Calculated properties

PET-OMat-S (machine-learned potential) predicts that Cd<sub>2</sub>HgSnS<sub>4</sub> (Pmm2, #25) has a formation energy of -0.38 eV atom⁻¹.
r2SCAN gives VNi<sub>3</sub>Se<sub>4</sub> (P-43m, #215) a mean density of states in a window of roughly ±0.2 eV centred on E<sub>F</sub> of 1.209 states/eV per atom.
PBEsol gives BaCu<sub>2</sub>GaGe (I-4m2, #119) a mean density of states in a window of roughly ±0.2 eV centred on E<sub>F</sub> of 0.557 states/eV per atom, a G<sub>H</sub> of 27.54 GPa, a VRH-averaged elastic modulus E of 71.71 GPa, an elastic constant C<sub>11</sub> of 111.6 GPa, an elastic constant C<sub>12</sub> of 22.00 GPa and an elastic constant C<sub>13</sub> of 48.58 GPa.
r2SCAN gives CaCdCu (P4/nmm, #129) a phonon-limited in-plane resistivity ρ<sub>ab</sub> at room temperature of 8.670 μΩ·cm, a ρ<sub>c</sub> (phonon-limited, 300 K) of 24.24 μΩ·cm, a total EPC strength λ of 0.304 and an electron mean free path (EMFP) at room temperature of 11.70 nm.
rVV10 predicts that HfSSe (P3m1, #156) has a cell volume per atom of 24.2 Å3/atom.
MACE-MPA-0 (machine-learned potential) gives CsNa<sub>2</sub>Bi (Pmmn, #59) (uniaxial [010] strain of -0.5%) a strain energy of 0.028 meV atom⁻¹ and a uniaxial stress (tension positive) of -0.046 GPa.
LDA predicts that L12 FePd<sub>3</sub> (+4.5% biaxial strain parallel to (110)) has a cell volume per atom of 14.4 Å3/atom.
r2SCAN gives LaGdLu2Co4Si4 (Imm2) a net magnetization of 0.58 μB/atom.
PET-MAD-S 1.6+D3(BJ) (machine-learned potential) gives Sb<sub>2</sub>S<sub>2</sub>Se (R-3m, #166) an elastic constant C<sub>44</sub> of 22.33 GPa and a Poisson's ratio (Voigt–Reuss–Hill average) of 0.264.
LDA gives CaCdZnO<sub>3</sub> (P2<sub>1</sub>/m, #11) a calculated band gap of 1.33 eV.
r2SCAN gives YPdHgGe<sub>2</sub> (I-4m2, #119) (in the unit cell of YPdZnGe<sub>2</sub>) (remark: without LO-TO splitting) a top zone-centre optical mode of 334 1/cm.
When SrGe (Cmcm) is measured, the volume is 28.46 Å³/atom (diffraction). r2SCAN predicts that SrGe (strontium monogermanide) (P2<sub>1</sub>/m, #11) has a cell volume per atom of 28.8 Å3/atom.
HSE06 predicts that MoVC (P2<sub>1</sub>/m, #11) has a mean density of states in a window of roughly ±0.2 eV centred on E<sub>F</sub> of 0.403 states/eV per atom.
HSE06 gives Pb<sub>2</sub>AlNbO<sub>6</sub> (P4/mmm, #123) a calculated minimum direct band gap of 1.812 eV.
As measured, MnAu2 (tetragonal, I4/mmm) has a saturation moment per atom of 1.16 μB (in a saturating field, field-induced ferromagnetic state, extrapolated to infinite field and 0 K, magnetization). r2SCAN gives MnAu2 (Immm) a net magnetization of 1.40 μB/atom.
HSE06 gives Hf<sub>3</sub>NbC<sub>4</sub> (Pmmm, #47) a calculated band gap of 0.00 eV.
PBEsol predicts that NbIr<sub>2</sub>Cu (P4/mmm, #123) has a min. optical phonon freq. at Γ (imag. as negative) of 81.31 1/cm.
rVV10 gives InGaSSe (P6<sub>3</sub>mc, #186) (+1.5% [1-100]/[0001] shear strain) a min. optical phonon freq. at Γ (imag. as negative) of 17.09 1/cm.
PBEsol+SOC predicts that Sr<sub>2</sub>AgAuCo<sub>2</sub>Si<sub>4</sub> (C222, #21) has a net magnetization of 0.23 μB/atom.
PBEsol predicts that TlHHfF6 (P1) (remark: doubtful) has a hole effective mass (harmonic mean over directions) of 3.724 m_e.
r2SCAN predicts that Mo<sub>2</sub>Co<sub>3</sub>Cu (P-6m2, #187) has a min. optical phonon freq. at Γ (imag. as negative) of 62.88 1/cm.
PBEsol gives Mg<sub>5</sub>Se<sub>2</sub>Te<sub>3</sub> (I-4m2, #119) (uniaxial [001] strain of -1.6%) (remark: without LO-TO splitting) a top zone-centre optical mode of 293 1/cm.
LAK gives GaAl2P2Sb (Imm2) (on the lattice of GaAl2P2As) a calculated band gap of 1.30 eV.
PBEsol predicts that Cd<sub>2</sub>Hg<sub>2</sub>SeS<sub>2</sub>Te (Pm, #6) (uniaxial [010] strain of -1%) has a cell volume per atom of 28.0 Å3/atom.